DFT results

We ran r2SCAN on AuCaSb (P63mc) and found that its average volume per atom is 25 Å3/atom. Experimentally, AuCaSb (P63/mmc) has a volume of 23.85 Å³/atom (diffraction).
We ran r2SCAN on Al2Ta3Ti5B8C2 (P63/mmc) and found that its average volume per atom is 11 Å3/atom.
When Mg2K2AsP (Pmna) is calculated with HSE06, the average volume per atom is 26 Å3/atom.
When La3KS2F6 (P4mm) is calculated with r2SCAN, the average volume per atom is 18 Å3/atom.
We ran r2SCAN on Re4W2NbTa2 (I4/mmm) and found that its average volume per atom is 16 Å3/atom.
We ran PBEsol on Co2ZrY (Amm2) and found that its average volume per atom is 17 Å3/atom.
We ran r2SCAN on AgCa15Ge16N32 (I-4) and found that its average volume per atom is 13 Å3/atom.
We ran r2SCAN on Pd6B (Pmn21) and found that its average volume per atom is 14 Å3/atom.
We ran r2SCAN+rVV10 on C40 tantalum digermanide and found that its average volume per atom is 16 Å3/atom. Measurements on it find a volume of 15.79 Å³/atom (diffraction).
We ran r2SCAN on CuYBaS3 (Cmcm) and found that its average volume per atom is 23 Å3/atom.
When Bi2Ca3Rb2O9 (R32) is calculated with r2SCAN0, the average volume per atom is 16 Å3/atom.
We ran r2SCAN on AlCuBPN4 (I-4) and found that its average volume per atom is 9 Å3/atom.